Calculations on a (001) slab of orthorhombic C1 Hf1 N2 Ti2 (Immm) (13.9 Å film) with PBE yield a mean nearest-neighbor separation of 2.134 Å, a film thickness t from the outermost nuclear positions of 12.31 Å and a minimum atomic pair distance r_min of 2.053 Å.
With HSE06@PBE, we obtain for a sheet of orthorhombic lead oxide (PbO) (Pmn21) (3 layers) a calculated smallest direct gap of 2.811 eV. In the lab, bulk PbO (P4/nmm) shows a smallest direct gap of 2.84 eV (300 K, optical absorption).
Calculations on a neutral C interstitial in R8 Si (R-3) (32-atom cell, from the pure elements) with PBEsol (remark: doubtful: it includes the strain energy of another functional's geometry) yield a formation energy E_f of 2.26 eV.
Calculations on a Pb_Al center (site 2 of 5) in trigonal yttrium aluminum nitride (YAl5N6) (P3m1) (1 in 15) with r²SCAN yield a net magnetic moment of the simulation cell (spin only) of 1 Bohr magnetons and a largest on-site spin moment of 0.195 Bohr magnetons.
Calculations on orthorhombic Ge4 Si2 Ta3 (C222) with PET-OMAD-S (machine-learned potential) (remark: without LO-TO splitting) yield an ω_max(Γ) of 370 1/cm.
Calculations on a (001) slab of monoclinic RuCoAl2 intermetallic (P21) (9.3 Å film) with RPBE yield a WF of 4.38 eV.
Calculations on a (101) slab of tetragonal lanthanum manganese silicide (LaMn2Si2) (I4/mmm) (11.3 Å film) with PBE yield a surface energy of 1.66 J/m2.
Calculations on monoclinic ordered Sc0.6In0.4N (C2/m) with PET-MAD-S 1.6 (machine-learned potential) yield a wavenumber of the lowest-lying optical phonon at the Brillouin zone centre (negative if imaginary) of 133.4 1/cm.